Computed values

1. LiAl2(OH)6Cl layered double hydroxide: r2SCAN+rVV10 mean atomic volume 10 Å³/atom
2. iseite (Mn2Mo3O8): r2SCAN+U mean atomic volume 12 Å³/atom; vs experiment: volume = 11.50 Å³/atom (diffraction)
3. Pb5ZrTi4O15 (space group Cmm2): r2SCAN mean atomic volume 13 Å³/atom
4. O3-LiCoO2: r2SCAN+U mean atomic volume 8 Å³/atom; vs experiment: volume = 8.06 Å³/atom (diffraction)
5. MgBr2 (space group P-3m1): r2SCAN+rVV10 mean atomic volume 26 Å³/atom
6. MgSiP2 (space group Pna21): r2SCAN mean atomic volume 21 Å³/atom; vs experiment: MgSiP2 (I-42d): volume = 20.65 Å³/atom (diffraction)
7. SrCoTeO6 (space group C2): r2SCAN+U mean atomic volume 13 Å³/atom
8. LaCuSeS (space group P21/c): r2SCAN mean atomic volume 22 Å³/atom
9. Cd2Mn3O8 (space group C2/m): r2SCAN+U mean atomic volume 11 Å³/atom; vs experiment: volume = 11.22 Å³/atom (diffraction)
10. AgCu2F6 (space group C2/m): r2SCAN mean atomic volume 13 Å³/atom
11. ordered GeTe0.5Se0.5 (space group R-3m): r2SCAN mean atomic volume 24 Å³/atom
12. Ba2CaSi4B2O14 (space group I-42m): r2SCAN mean atomic volume 13 Å³/atom; vs experiment: volume = 13.43 Å³/atom (diffraction)